[HSE06] LaYO2Te in I4mm, -0.8% (001) biaxial strain: cell volume per atom = 20.4 Å3/atom
[PET-OMat-S (machine-learned potential)] TaNiGa in P-62m, +2% biaxial strain in the (0001) plane: cell volume per atom = 14.5 Å3/atom
[PBEsol] Mn5B2 in C2/c: cell volume per atom = 9.1 Å3/atom
[PET-OMat-S (machine-learned potential)] In4Al3P6As in R3m: cell volume per atom = 24.3 Å3/atom
[r2SCAN+D3(BJ)] ordered WSe1.25Te0.75 in P3m1, -1% (0001) biaxial strain: cell volume per atom = 21.9 Å3/atom
[r²SCAN] CuAl2-type AgIn2, +1.5% axial strain in the [001] direction: cell volume per atom = 22.6 Å3/atom [experiment: unstrained AgIn2 (I4/mcm): volume = 22.17 Å³/atom (diffraction)]
[EAM (force field)] Ti2Co3Al2 in R3m (remark: doubtful: it relaxed to a cell whose proportions differ from the given one's by over 8%): cell volume per atom = 14.5 Å3/atom
[PBEsol] RbKPb2Sb2 in P3m1: cell volume per atom = 38.4 Å3/atom
[MACE-MPA-0 (machine-learned potential)] NiCuSn in Imma, at 4.5 GPa: cell volume per atom = 14.5 Å3/atom
[PET-OMat-S (machine-learned potential)] BeCdO2 in I-42d: cell volume per atom = 10.8 Å3/atom
[EAM (force field)] TiTaNiCu2 in P4/nmm, -3.6% (110) biaxial strain (remark: doubtful: it relaxed to a cell whose proportions differ from the given one's by over 8%): cell volume per atom = 13.4 Å3/atom
[PBEsol] Ru4CuAl5 in P4/mmm, +3% axial strain in the [100] direction: cell volume per atom = 13.3 Å3/atom
[HSE06] ordered AlP0.6As0.4 in C2: cell volume per atom = 21.4 Å3/atom
[PBEsol] Nb8AlCo3Mo4 in Pm-3m: cell volume per atom = 15.4 Å3/atom
[PET-OMAD-S (machine-learned potential)] Ag2Au6GeSb in C2: cell volume per atom = 17.7 Å3/atom
[LDA] ZnGa2GeO6 in R3: cell volume per atom = 9.6 Å3/atom
[r²SCAN] Pt5AlGe in P4/mmm: cell volume per atom = 15.5 Å3/atom
[r²SCAN] Ni4CoAl5 in P4/mmm: cell volume per atom = 11.6 Å3/atom
[LDA] TiNi2Al in Fm-3m, +0.8% biaxial strain in the (001) plane: cell volume per atom = 12.1 Å3/atom
[PBEsol] Ba3Pd2Zn2 in Immm: cell volume per atom = 28.4 Å3/atom
[rVV10] TiSn3SSe7 in P3m1: cell volume per atom = 25.6 Å3/atom
[r²SCAN] LaCoC2 in P4_1: cell volume per atom = 13.5 Å3/atom
[PBEsol] Ti4WCu3 in P4/mmm, -3% (100) biaxial strain: cell volume per atom = 14.2 Å3/atom
[PET-MAD-S 1.6 (machine-learned potential)] IrCu6 in R-3m, -1% axial strain in the [0001] direction: cell volume per atom = 12.0 Å3/atom